Simulation summary

Calculations on Au<sub>4</sub>PdCa<sub>5</sub> (space group P4/mmm) with DFT (PBEsol) (remark: without LO-TO splitting) yield a highest phonon wavenumber at q = 0 (without LO–TO splitting) of 227 cm⁻¹.

With DFT (PBEsol), we obtain for zinc-blende GaN (space group F-43m) (-0.8% uniaxial strain along [110]) an average volume per atom of 11.3 A^3/atom. When unstrained GaN (P63mc) is measured, the volume is 11.52 Å³/atom (diffraction).

With optB88-vdW, we obtain for ordered LuTe<sub>0.5</sub>S<sub>0.5</sub> (space group R3m) a bulk modulus B of 83 GPa.

Calculations on ZnLaP (space group P6<sub>3</sub>/mmc) with DFT (PBEsol) yield a bulk modulus B of 91 GPa.

Calculations on Ga<sub>5</sub>RhFe<sub>4</sub> (space group P4/mmm) with OFR2 yield a computed band gap of 0.00 eV.

With PET-OMat-S (machine-learned potential), we obtain for RhLi<sub>2</sub>Cs<sub>2</sub>O<sub>4</sub> (space group Immm) (+2% biaxial strain in the (001) plane) an average volume per atom of 17.2 A^3/atom.

Calculations on SnNaSb (space group P6<sub>3</sub>mc) with PET-MAD-S 1.6 (machine-learned potential) yield an enthalpy of formation of -0.33 eV/atom.

Calculations on SnPt2S3Se3 (space group P3m1) with PET-MAD-S 1.6+D3(BJ) (machine-learned potential) yield an average volume per atom of 21.2 A^3/atom.

Calculations on PdIrSi (space group P4/nmm) (on the lattice of IrNiSi) with TPSS yield a density of electronic states g(E) within roughly 0.2 eV on either side of the Fermi level of 0.569 states/eV per atom.

Calculations on In<sub>6</sub>PAs<sub>2</sub>Sb<sub>3</sub> (space group P1) with PET-MAD-S 1.6 (machine-learned potential) yield a softest optical mode frequency at q = 0 (negative if unstable) of 34.19 cm⁻¹.

With MS-PBEl, we obtain for Hg<sub>3</sub>AuSr<sub>2</sub> (space group Imm2) a density of electronic states g(E) within roughly 0.2 eV on either side of the Fermi level of 0.615 states/eV per atom.

With rigid-ion Morse (force field), we obtain for CaGe<sub>4</sub>O<sub>9</sub> (space group C2) (+1% biaxial strain in the (010) plane) an average volume per atom of 12.9 A^3/atom.

With DFT (PBEsol), we obtain for ZrCr<sub>4</sub>Se<sub>8</sub> (space group P-3m1) an average volume per atom of 19.4 A^3/atom.

Calculations on HfZrNi4 (space group F-43m) with optB86b-vdW yield a computed band gap of 0.00 eV.

With DFT (PBEsol), we obtain for Ge<sub>4</sub>Si<sub>7</sub>C (space group Pm) an enthalpy of formation of 0.16 eV/atom.

Calculations on TaSiC<sub>2</sub> (space group Pmm2) with DFT (LDA) (remark: doubtful: it includes the strain energy of another functional's geometry) yield an enthalpy of formation of 0.44 eV/atom.

Calculations on GaMnTiC (space group P-6m2) with MACE-MPA-0 (machine-learned potential) yield a shear modulus (VRH average) of 83.40 GPa, an E<sub>Hill</sub> of 207.7 GPa, an elastic modulus C<sub>11</sub> of 257.6 GPa, an elastic modulus C<sub>12</sub> of 77.93 GPa, an elastic modulus C<sub>13</sub> of 84.43 GPa and an elastic modulus C<sub>33</sub> of 215.3 GPa.

With hybrid DFT (HSE06), we obtain for ZnRuLaSr<sub>3</sub>O<sub>8</sub> (space group Amm2) a maximum site-projected spin moment of 2.114 μ_B.

With hybrid DFT (HSE06), we obtain for PbSnIn<sub>2</sub>Au<sub>8</sub>Sb<sub>4</sub> (space group Cmmm) (+1.5% shear strain between [100] and [010]) a computed band gap of 0.00 eV.

With DFT (r2SCAN), we obtain for a 2D sheet of ordered Sb<sub>2</sub>S<sub>0.5</sub>Se<sub>0.5</sub>Te<sub>2</sub> (+2% uniaxial strain along a shortest lattice vector) a reciprocal of the direction-averaged inverse hole effective mass of 0.314 m_e, a strain-induced change in total energy of 1.998 meV/atom and a uniaxial stress as force per unit width (positive for tension) of 0.931 N/m.

With DFT (r2SCAN), we obtain for CrIr7 (space group Fm-3m) (remark: doubtful) a shear modulus (VRH average) of 222.5 GPa, an E<sub>Hill</sub> of 549.2 GPa, an elastic modulus C<sub>11</sub> of 580.3 GPa, an elastic modulus C<sub>12</sub> of 226.8 GPa, an elastic modulus C<sub>44</sub> of 259.4 GPa and an orbital part of the moment on the most strongly magnetic element of 0.052 μ_B.

With rev-vdW-DF2, we obtain for PtSn<sub>2</sub>ZrS<sub>8</sub> (space group P3m1) (+1% uniaxial strain along [1-100]) (remark: doubtful) an average electron effective mass of 0.61 m_e.

With G0W0+BSE, we obtain for TiHfCa<sub>3</sub>O<sub>7</sub> (space group I4mm) a ground-state direct-exciton binding energy of 0.546 eV and a n(589 nm) with excitonic effects of 2.075.

With r²SCAN+D3(BJ), we obtain for In3Al2Sb4As (space group Imm2) (remark: doubtful: it includes the strain energy of another functional's geometry) an enthalpy of formation of -0.24 eV/atom.